Calculated properties

## SnHg₂ZnTe₄ (tin mercury zinc telluride) (#115)
PET-OMat-S (machine-learned potential) results
ΔH_f: -0.2 eV/atom

## intermetallic YTi₃Al₈ (#160)
hybrid DFT (HSE06) results
calculated VBM–CBM gap: 0.0 eV

## SrTa2S5O (Cm), -1% uniaxial strain along [001]
DFT (r2SCAN) results
remark: without LO-TO splitting
highest phonon wavenumber at q = 0 (without LO–TO splitting): 554 1/cm

## SrSiO3 (Pm-3m), at 10 GPa
DFT (r2SCAN) results
average volume per atom: 9 A^3/atom
observed: SrSiO3 (C2/c) at ambient pressure: volume = 14.92 Å³/atom (293 K, diffraction)

## O3 S1 (#14), (001)-plane biaxial strain: +2.25%
rVV10 results
strain-induced change in total energy: 1.861 meV per atom
average in-plane stress (σ_xx + σ_yy)/2 (tensile > 0): 0.946 GPa

## Ag1 B2 Li1 S4 (#82)
rMS-RPBEl results
calculated VBM–CBM gap: 2.3 eV

## intermetallic MgLu₂Ag (#225)
DFT (r2SCAN) results
calculated density: 8.452 g cm⁻³
average distance from each atom to its closest neighbor: 3.133 Å
a: 7.236 Å
average of the 8 shortest interatomic distances from the Lu site: 3.133 Å

## As1 La2 Ni2 P1 (#187)
hybrid DFT (HSE06) results
density of electronic states g(E) within roughly 0.2 eV on either side of the Fermi level: 0.189 states/eV per atom

## intermetallic InPdAu₆ (#139)
DFT (PBEsol) results
C33: 193.2 GPa
C44: 39.25 GPa
ν_VRH: 0.404
longitudinal wave speed c_L in a polycrystal: 3.497 km/s
shear sound speed (polycrystalline): 1.402 km/s
elastic-constant Debye temperature T_D: 183.7 K

## LiLaS₂ (lithium lanthanum sulfide) (#160)
rSCAN results
directionally averaged hole effective mass (harmonic mean): 0.865 m0

## L11 CuNi (#166)
CHGNet 0.3.0 (machine-learned potential) results
lowest zone-center optical phonon frequency (negative if imaginary): 104.7 1/cm

## Cd2 Cs2 Li2 Se1 Te3 (#5)
DFT (PBEsol) results
bulk modulus: 21 GPa